* ZrSe2 (zirconium(IV) selenide) [P-3m1], under uniaxial strain of -1% in the [1-100] direction: PBE+D3(BJ) (remark: without LO-TO splitting) top zone-centre optical mode 251 cm-1
* WC-type molybdenum mononitride [P-6m2]: DFT-PBE (remark: without LO-TO splitting) top zone-centre optical mode 480 cm-1
* AgP2BiSe6, 2D sheet: PET-OMAD-S (machine-learned potential) (remark: without LO-TO splitting) top zone-centre optical mode 439 cm-1
* B3 aluminium arsenide: PBE+D3 (remark: without LO-TO splitting) top zone-centre optical mode 353 cm-1 [expt.: highest zone-centre phonon = 363 cm⁻¹ (zinc blende, Raman)]
* HfO2 (hafnium(IV) oxide) [P42/nmc]: DFT-PBEsol (remark: without LO-TO splitting) top zone-centre optical mode 680 cm-1 [expt.: HfO2 (P21/c): highest zone-centre phonon = 773 cm⁻¹ (Raman scattering)]
* 2H-ScCuO2 [P63/mmc]: DFT-PBE (remark: without LO-TO splitting) top zone-centre optical mode 711 cm-1
* GeSe, sheet, +1% biaxial strain in its plane: PET-OMAD-S (machine-learned potential) (remark: without LO-TO splitting) top zone-centre optical mode 233 cm-1
* CuAu-ordered Ga2SbAs, -1.6% equibiaxial strain in (110): MACE-MPA-0 (machine-learned potential) (remark: without LO-TO splitting) top zone-centre optical mode 230 cm-1
* cubic gallium mononitride, -2.4% equibiaxial strain in (110): DFT-PBEsol (remark: without LO-TO splitting) top zone-centre optical mode 570 cm-1 [expt.: unstrained GaN (F-43m): highest zone-centre phonon = 552 cm⁻¹]
* MgZnAl4O8 [Cm]: rigid-ion Morse (force field) (remark: without LO-TO splitting) top zone-centre optical mode 865 cm-1
* B2 cobalt monoaluminide [Pm-3m], under uniaxial strain of +4.5% in the [111] direction: SevenNet-0 (machine-learned potential) (remark: without LO-TO splitting) top zone-centre optical mode 257 cm-1
* double perovskite barium lutetium tantalate: DFT-PBEsol (remark: without LO-TO splitting) top zone-centre optical mode 823 cm-1
* LuF3 (lutetium(III) fluoride) [P-3m1], under uniaxial strain of -3.6% in the [0001] direction, other dimensions fixed: PBE+D3 (remark: doubtful; without LO-TO splitting) top zone-centre optical mode 547 cm-1 [expt.: unstrained LuF3 (Pnma): highest zone-centre phonon = 528 cm⁻¹ (295 K, polarized Raman)]
* 2H-WSSe, +2% equibiaxial strain in (0001): GFN1-xTB (tight binding) (remark: doubtful: it relaxed to a cell whose proportions differ from the given one's by over 8%; without LO-TO splitting) top zone-centre optical mode 410 cm-1 [expt.: WSSe (P3m1): highest zone-centre phonon = 422 cm⁻¹ (film, 1 layer, 10 K, Raman)]
* Sr2PbTiO6 [P4/mmm]: AM05 (remark: without LO-TO splitting) top zone-centre optical mode 785 cm-1
* SiSn [P63mc], +1% equibiaxial strain in (0001): GFN1-xTB (tight binding) (remark: without LO-TO splitting) top zone-centre optical mode 355 cm-1
* L10 NiZn [P4/mmm], -2.4% biaxial strain in the (001) plane, other dimensions held: PET-OMAD-S (machine-learned potential) (remark: without LO-TO splitting) top zone-centre optical mode 294 cm-1
* tetragonal barium metatitanate [P4mm]: DFT-PBEsol (remark: without LO-TO splitting) top zone-centre optical mode 523 cm-1 [expt.: highest zone-centre phonon = 519 cm⁻¹ (polycrystal, Raman)]
* NaBiTi2O6 (BNT) [R3], under uniaxial strain of +0.8% in the [0001] direction: DFT-r2SCAN (remark: without LO-TO splitting) top zone-centre optical mode 815 cm-1
* Ge3Si [P-3m1], +1.6% uniaxial strain along [0001], other dimensions held: Tersoff (force field) (remark: without LO-TO splitting) top zone-centre optical mode 422 cm-1
* CoNiAl2 [P4/mmm]: DFT-PBE (remark: without LO-TO splitting) top zone-centre optical mode 368 cm-1
* purple gold (AuAl2), under uniaxial strain of +1.5% in the [001] direction, other dimensions fixed: DFT-PBE (remark: without LO-TO splitting) top zone-centre optical mode 248 cm-1
* cubic tripotassium bismuthide [Fm-3m], under uniaxial strain of -1% in the [110] direction: DFT-r2SCAN (remark: without LO-TO splitting) top zone-centre optical mode 114 cm-1
* WVN2 [C2/c]: PET-OMat-S (machine-learned potential) (remark: without LO-TO splitting) top zone-centre optical mode 670 cm-1